ZrPtS2Se2, sheet, +0.8% biaxial strain in its plane by DFT-PBEsol -> strain energy 1.093 meV/atom, mean in-plane 2D stress (positive = tensile) 0.683 N/m
WTiO4 (space group Cmmm) by DFT-PBE -> density of states within about 0.2 eV of the Fermi energy 0.605 states/eV per atom
Zr3N2O3 (space group Cmc21), (001)-plane biaxial strain: -2.25%, cell clamped out of plane by DFT-r2SCAN (remark: doubtful) -> harmonic mean of the directional hole effective masses 1.775 m_e, strain energy 22.88 meV/atom
Ba3Ru2O7 (space group I4/mmm) by SevenNet-0 (machine-learned potential) -> lowest optical phonon frequency at Γ (imaginary shown as negative) 60.59 cm^-1
NbWSe2Te2 (space group P-6m2) by DFT-PBE -> density of states within about 0.2 eV of the Fermi energy 0.564 states/eV per atom
perovskite KTaO3 by PET-MAD-S 1.6+D3(BJ) (machine-learned potential) -> mean atomic volume 12.6 A^3/atom; vs experimental value: volume = 12.69 Å³/atom (298 K, diffraction)
HgPbSe2 (space group P3m1) by DFT-PBE -> average electron effective mass 0.17 m_e
wurtzite GaP by DFT (LDA) -> mean atomic volume 19.9 A^3/atom; vs experimental value: GaP (F-43m): volume = 20.24 Å³/atom (diffraction)
ordered Cd0.2Zn0.8S (space group R3m) by DFT-PBEsol -> harmonic mean of the directional hole effective masses 0.508 m_e
ordered Zr0.5Ti0.5Cl4 (space group P2) by DFT (LDA) -> mean atomic volume 23.3 A^3/atom
PtNi3Al4 (space group P4/mmm), -1.5% uniaxial strain along [110] by DFT-PBEsol -> density of states within about 0.2 eV of the Fermi energy 0.422 states/eV per atom, strain energy 1.664 meV/atom, longitudinal stress in uniaxial tension (+) or compression (−) -2.259 GPa
LiFe6Ga4 (space group R-3m), -1.5% equibiaxial strain in (0001) by MACE-MPA-0 (machine-learned potential) -> mean atomic volume 13.1 A^3/atom
Cs2HfI6 (space group Fm-3m) by DFT-r2SCAN -> bulk modulus B 10 GPa
ordered Ge0.3Si0.7 (space group Cm) by DFT-PBE -> length of lattice vector a 20.41 angstrom, cell length b 3.931 angstrom, c-axis length 5.551 angstrom, density 3.211 g/cc, average distance from each atom to its closest neighbor 2.388 angstrom, lattice parameter β (conventional cell) 105.8 °
Mg2Zn4S3Se3 (space group P3m1) by DFT-r2SCAN -> average electron effective mass 0.19 m_e
HfSiC2 (space group R3m), ε_[1-100] = +1%, uniaxial by DFT-PBE (remark: without LO-TO splitting) -> highest-frequency Γ mode without LO–TO splitting 763 cm^-1